Calculated properties

At the MACE-MPA-0 (machine-learned potential) level, Al2PAs (R-3m) shows a wavenumber of the lowest-lying optical phonon at the Brillouin zone centre (negative if imaginary) of 113.8 cm⁻¹.

According to PBE, CaFeOS (Cmc21) (at 8 GPa) has a unit cell dimension a of 3.657 Å, a b lattice parameter of 6.354 Å, a unit-cell edge length c of 10.56 Å, a ρ of 3.898 g/cm^3, a mean NN distance of 2.033 Å and a shortest center-to-vertex distance in the S coordination polyhedron of 2.205 Å.

At the PBEsol level, TiNbRu2 (P4/mmm) (+1% biaxial strain in the (001) plane) shows a strain perpendicular to the (001) plane of -1.200 %.

Measurements on ZnSiO3 (C2/c) find a volume of 11.05 Å³/atom (diffraction). At the vdW-DF2 level, ilmenite-type ZnSiO3 (R-3) shows an atomic volume of 9.8 Å³ per atom.

According to PBE, a sheet of LuNbSe4 (+1.5% uniaxial strain in its plane, at right angles to a shortest lattice vector, other dimensions held) has a mean NN distance of 2.640 Å, a thickness d from the bottommost to the topmost atom of 3.187 Å, a shortest center-to-vertex distance in the Se coordination polyhedron of 2.599 Å and a maximum distance from Se to its first-shell neighbors of 2.814 Å.

According to CHGNet 0.3.0 (machine-learned potential), LaNi4Cu (P-6m2) (+1.5% uniaxial strain along [0001]) has an atomic volume of 14.5 Å³ per atom.

According to PBEsol, PbMgSSe (Pmm2) has a formation energy from the elements of -0.75 eV/atom.

According to PBEsol+D3(BJ), CsCl-type AgLi (Pm-3m) has an average DOS within approximately ±0.2 eV of the Fermi level of 0.293 states/eV per atom, an average Fermi velocity of 10.31 10⁵ m/s, a Voigt–Reuss–Hill shear modulus of 20.13 GPa, a Young's modulus (Voigt–Reuss–Hill average) of 54.59 GPa, an elastic constant C11 of 70.99 GPa and an elastic constant C12 of 59.32 GPa.